Computed values

cubic uranium dioxide by revTPSS -> isotropic shear modulus 90.3 GPa, isotropic Young's modulus 236 GPa, isotropic Poisson's ratio 0.309, elastic constant C11 367 GPa, elastic constant C12 125 GPa, elastic constant C13 125 GPa [experiment: shear modulus = 82.2 GPa (fluorite, ceramic, 300 K, corrected to full density, sound speeds), Young's modulus = 219 GPa (fluorite, ceramic, 300 K, corrected to full density, sound speeds), Poisson's ratio = 0.302 (cubic), C11 = 396 GPa (cubic, single crystal, 298 K), C12 = 116 GPa (fluorite, single crystal, 298 K)]
rock salt niobium carbide by optB86b-vdW -> isotropic shear modulus 210 GPa, isotropic Young's modulus 514 GPa, isotropic Poisson's ratio 0.224, elastic constant C11 691 GPa, elastic constant C12 120 GPa, elastic constant C13 120 GPa [experiment: shear modulus = 198 GPa (room-temperature experiment of Brown et al. 1966), Young's modulus = 580 GPa, Poisson's ratio = 0.22 (cubic, 293 K), C11 = 620 GPa (rock salt, single crystal), C12 = 200 GPa (rock salt, single crystal)]
scheelite YLF by HSEsol -> isotropic shear modulus 35.6 GPa, isotropic Young's modulus 94.1 GPa, isotropic Poisson's ratio 0.324, elastic constant C11 129 GPa, elastic constant C12 57.3 GPa, elastic constant C13 66.2 GPa [experiment: shear modulus = 32 GPa, Young's modulus = 76 GPa (laser rod material), Poisson's ratio = 0.33 (laser rod material), C11 = 121 GPa (single crystal), C12 = 60.9 GPa (tetragonal, single crystal, 298 K), C13 = 52.6 GPa (ultrasonic)]
1T-titanium diselenide [P-3m1, trigonal] by r2SCAN0 -> isotropic shear modulus 20.4 GPa, isotropic Young's modulus 48.9 GPa, isotropic Poisson's ratio 0.198, elastic constant C11 129 GPa, elastic constant C12 25.9 GPa, elastic constant C13 4.4 GPa [experiment: C11 = 120 GPa (trigonal, single crystal, inelastic neutron scattering), C12 = 42 GPa (trigonal, single crystal, inelastic neutron scattering)]
zinc telluride by r2SCAN+D3 -> isotropic shear modulus 25.5 GPa, isotropic Young's modulus 65.9 GPa, isotropic Poisson's ratio 0.289, elastic constant C11 73.9 GPa, elastic constant C12 41.1 GPa, elastic constant C13 41.1 GPa [experiment: shear modulus = 23.5 GPa, Young's modulus = 61.1 GPa, Poisson's ratio = 0.31, C11 = 72.2 GPa (cubic), C12 = 40.9 GPa (cubic)]
rock salt sodium fluoride [Fm-3m, cubic] by RPBE -> isotropic shear modulus 25.6 GPa, isotropic Young's modulus 62.6 GPa, isotropic Poisson's ratio 0.223, elastic constant C11 71.6 GPa, elastic constant C12 20.6 GPa, elastic constant C13 20.6 GPa [experiment: shear modulus = 31 GPa (cubic, polycrystal, 293 K), Young's modulus = 77 GPa (cubic, 293 K, polycrystal average from single-crystal data), Poisson's ratio = 0.24 (single crystal, 300 K, isotropic average of handbook single-crystal elastic constants), C11 = 97 GPa (cubic, single crystal, 298 K), C12 = 24 GPa (single crystal, 298 K, adiabatic)]
C54 titanium disilicide by vdW-DF-cx -> isotropic shear modulus 116 GPa, isotropic Young's modulus 276 GPa, isotropic Poisson's ratio 0.190, elastic constant C11 323 GPa, elastic constant C12 30.0 GPa, elastic constant C13 86.3 GPa [experiment: shear modulus = 116.9 GPa (single crystal, Hill average of Nakamura's measured elastic constants), Young's modulus = 255.6 GPa (orthorhombic), Poisson's ratio = 0.188 (single crystal, Hill average of Nakamura's measured elastic constants)]
smithsonite (ZnCO3) [R-3c] by rev-vdW-DF2 -> isotropic shear modulus 53.8 GPa, isotropic Young's modulus 141 GPa, isotropic Poisson's ratio 0.311, elastic constant C11 248 GPa, elastic constant C12 110 GPa, elastic constant C13 75.5 GPa
CeRu2Si2 [I4/mmm, tetragonal] by rev-vdW-DF2 -> isotropic shear modulus 76.5 GPa, isotropic Young's modulus 197 GPa, isotropic Poisson's ratio 0.285, elastic constant C11 250 GPa, elastic constant C12 147 GPa, elastic constant C13 91.0 GPa [experiment: C11 = 214.5 GPa (tetragonal ThCr2Si2-type, 300 K, elastic constants reported in earlier work), C12 = 67 GPa (tetragonal ThCr2Si2-type, 300 K, elastic constants reported in earlier work), C13 = 80.6 GPa (tetragonal ThCr2Si2-type, 300 K, elastic constants reported in earlier work)]
gadolinium hexaboride [Pm-3m, cubic] by HSEsol -> isotropic shear modulus 102 GPa, isotropic Young's modulus 260 GPa, isotropic Poisson's ratio 0.267, elastic constant C11 502 GPa, elastic constant C12 27.8 GPa, elastic constant C13 27.8 GPa [experiment: Young's modulus = 209 GPa (polycrystal, 96.7% dense), C11 = 467 GPa (single crystal, 200 K, ultrasonic), C12 = 51 GPa (single crystal, 200 K, ultrasonic)]
hercynite (iron aluminate) by vdW-DF3-opt2 -> isotropic shear modulus 73.1 GPa, isotropic Young's modulus 195 GPa, isotropic Poisson's ratio 0.333, elastic constant C11 250 GPa, elastic constant C12 166 GPa, elastic constant C13 166 GPa [experiment: shear modulus = 84.5 GPa (hercynite, spinel, single crystal, 298 K), Poisson's ratio = 0.324 (spinel, 298 K, Hill average from single-crystal constants, ultrasonic pulse), C11 = 266 GPa (hercynite, spinel, single crystal, 298 K), C12 = 182.5 GPa (hercynite, spinel, single crystal, 298 K)]
alpha-BiB3O6 [C2] by r2SCAN+rVV10 -> isotropic shear modulus 38.0 GPa, isotropic Young's modulus 92.8 GPa, isotropic Poisson's ratio 0.221, elastic constant C11 246 GPa, elastic constant C12 66.6 GPa, elastic constant C13 71.3 GPa